Simulation summary

At the LDA level, the cubic LuZr3N4(310) surface (Pm-3m) shows a surface energy σ of 2.29 J m⁻².

At the r2SCAN level, rhombohedral NiHf6Te8 (R-3) shows a bulk modulus K of 25 GPa.

According to r2SCAN, orthorhombic Sc2Te2Se (Imm2) has an ε∞ (r2SCAN) of 11.09.

At the DD-RSH-CAM with spin-orbit coupling level, monoclinic SrCa2Pb4S7 (C2/m) shows a computed VBM–CBM gap of 2.13 eV.

As measured, Nb2SnC (P63/mmc) has a density of 8.4 g/cm³ (theoretical density from lattice parameters). At the r2SCAN level, rhombohedral niobium tin carbide (R-3m) shows a ρ of 7.98 g/cm^3, an E_coh of 6.33 eV/atom and a density of states at the Fermi level of 0.522 per eV per atom.

In the lab, BaSnO3 (Pm-3m) shows a band gap of 2.95 eV (cubic perovskite, single crystal, optical transmission). According to DD-RSH-CAM with spin-orbit coupling, perovskite barium metastannate has a computed VBM–CBM gap of 3.70 eV.

At the G₀W₀@r2SCAN level, SnGeI4 (P2/m) (start: r²SCAN) shows a lowest direct r2SCAN+G0W0 bandgap of 3.07 eV and a difference between the direct and fundamental band gaps (G0W0 from r2SCAN) of 0.17 eV.

According to r2SCAN, the MnP-type cobalt monophosphide(011) surface has a vacuum work function of 5.23 eV.

At the HSE06 level, YAlI6 (P-1) shows a computed VBM–CBM gap of 2.55 eV.

According to r2SCAN, trigonal Fe2VAl (P-3m1) has a ρ of 6.94 g/cm^3, an energy relative to competing phases of 33 meV atom⁻¹ and an E_coh of 4.63 eV/atom.

According to r2SCAN, monoclinic GeB3O6 (P2_1/c) has a net magnetic moment μ of 0.00 μ_B/atom.

At the r2SCAN level, tetragonal TaMo3Si8 (P4/mmm) shows a shear modulus G of 172 GPa and a Young's modulus of elasticity of 405 GPa.

At the r2SCAN level, triclinic ScSeS (P-1) shows an electronic part of the relative permittivity (εel) of 9.53, a frequency of the lowest Γ-point optical mode of 87 1/cm and a highest Γ-point phonon frequency including LO–TO splitting of 358 1/cm.

At the r2SCAN+rVV10 level, cubic ordered Sr0.75Ca0.25O (Pm-3m) shows a ρ of 4.69 g/cm^3, an energy relative to competing phases of 38 meV atom⁻¹ and an E_coh of 5.48 eV/atom.

At the r2SCAN level, rhombohedral Al3RuO6 (R32) shows a bulk modulus K of 256 GPa.

According to r2SCAN, tetragonal Rb3CuZn2Mo4O16 (I-42d) has a mean atomic volume of 16.2 Å³/atom.